DFT results

Calculations on Ba2LaO6Ta (space group R-3, #148) with PBE yield a CBM effective mass of 0.83 mₑ.
With TPSS, we obtain for NiRu3 (space group Immm, #71) an average DOS within approximately ±0.2 eV of the Fermi level of 1.095 states/eV per atom and an average band velocity magnitude at E_F of 3.509 10⁵ m/s.
With r2SCAN, we obtain for AlAu (space group R-3m, #166) a mass per unit volume of 11.07 g/cm3, an avg. NN distance r_NN of 2.698 Å, a cell parameter a of 3.098 Å, a c-axis length of 12.12 Å and a minimum Au–neighbor distance d_min of 2.698 Å. In the lab, AlAu (distorted MnP (B31) type, P21/m) shows a density of 11 g/cm³ (X-ray density, Guinier X-ray diffraction).
Calculations on CoO2Zn (space group R-3m, #166) (started as R-3m) with MACE-MPA-0 (machine-learned potential) (remark: not the ground state) yield an E − E(P3m1) of 89.74 meV/atom.
Calculations on AlCo4Ti (space group F-43m, #216) with EAM (force field) yield a G_H of 59.09 GPa, a VRH Young's modulus of 155.0 GPa, a single-crystal elastic constant C11 of 198.5 GPa, a single-crystal elastic constant C12 of 106.2 GPa, a single-crystal elastic constant C44 of 69.70 GPa and a VRH Poisson's ratio of 0.311.
With PBE, we obtain for CoPtSi4 (space group R-3m, #166) a mass per unit volume of 6.999 g/cm3, an avg. NN distance r_NN of 2.340 Å, a cell parameter a of 3.903 Å, a c-axis length of 19.77 Å and an average distance from the Pt site to its 8 nearest neighbors of 2.498 Å.
With PBE, we obtain for PdPt3Si4 (space group Pm, #6) an E_f of -0.64 eV/atom.
Calculations on Ba2EuInP3 (space group Pnma, #62) with PBE+U yield an E_f of -0.96 eV/atom.
Calculations on Co2NiSi6 (space group I4/mmm, #139) (-2% uniaxial strain along [110]) with PBE yield an average strain perpendicular to the loading direction of 0.766 %.
With LAK, we obtain for SnTiMoTe6 (space group Cm) a calculated E_gap of 0.00 eV.
Calculations on HfN3NbTi (space group Imm2, #44) (+3% shear strain between [010] and [100]) with PBEsol yield an average DOS within approximately ±0.2 eV of the Fermi level of 0.364 states/eV per atom, a strain energy of 3.893 meV/atom and a τ of 3.956 GPa.
Calculations on AlGaInN4Sc (space group P1, #1) (P1 order with 67% unlike pairs) with PET-OMAD-S (machine-learned potential) yield a V/N of 12.7 Å³ per atom.
Calculations on CuS3Ta (space group Amm2, #38) with PW91 yield an average DOS within approximately ±0.2 eV of the Fermi level of 0.402 states/eV per atom.
With PBEsol, we obtain for Li2O4PbPd (space group I-4m2, #119) a mass per unit volume of 7.367 g/cm3, an avg. NN distance r_NN of 2.155 Å, a cell parameter a of 4.455 Å, a c-axis length of 8.893 Å and an average distance from the Li site to its 4 nearest neighbors of 2.223 Å.
With r2SCAN, we obtain for wurtzite ZnTe (space group P63mc) a calculated lowest direct bandgap of 1.899 eV. Experimentally, ZnTe (P63mc) has a band gap of 2.3 eV (nanostructure, micro-photoluminescence of single nanowires at room temperature).
With r2SCAN, we obtain for H6KLuZn (space group P3m1, #156) (remark: doubtful: it relaxed to a cell whose proportions differ from the given one's by over 8%) a V/N of 11.1 Å³ per atom.
Calculations on lanthanum niobate (space group P-4m2, #115) with TPSS yield a directionally averaged hole effective mass (harmonic mean) of 9.181 mₑ.
With PET-OMat-S (machine-learned potential), we obtain for Co2PdPtSi4 (space group Pm, #6) a G_H of 73.60 GPa and a VRH Young's modulus of 193.7 GPa.
Calculations on CdHgSTe (space group P4/mmm) with PBE yield an average DOS within approximately ±0.2 eV of the Fermi level of 0.283 states/eV per atom.
With PW91, we obtain for TiNb3Co4 (space group P4/mmm) (-2% biaxial strain in the (001) plane) an average DOS within approximately ±0.2 eV of the Fermi level of 1.032 states/eV per atom, an electron spin polarization in an energy window around E_F of 29.08 % and a largest local spin magnetic moment μ_spin of 1.258 μB.
With MACE-MPA-0 (machine-learned potential), we obtain for N5Sc3Y2 (space group C2/m, #12) an E_f of -1.82 eV/atom.
Calculations on Sb2OSe2 (space group P4/nmm) (-3% uniaxial strain along [100]) with PBE+D3(BJ) yield a c-axis length of 14.12 Å, a mass per unit volume of 6.367 g/cm3, an avg. NN distance r_NN of 2.499 Å, a shortest O–X distance (X in the first shell) of 2.281 Å, a maximum first-shell O–neighbour separation r_max of 2.345 Å and an average strain perpendicular to the loading direction of 1.339 %.
With optB88-vdW, we obtain for BaO6PbZr2 (space group Pmm2, #25) (+3% biaxial strain in the (010) plane, other dimensions held) a calculated lowest direct bandgap of 3.505 eV.
Calculations on Sc3GaN4 (space group R-3m) with PBEsol (remark: without LO-TO splitting) yield a highest optical phonon frequency at Γ of 661 cm⁻¹.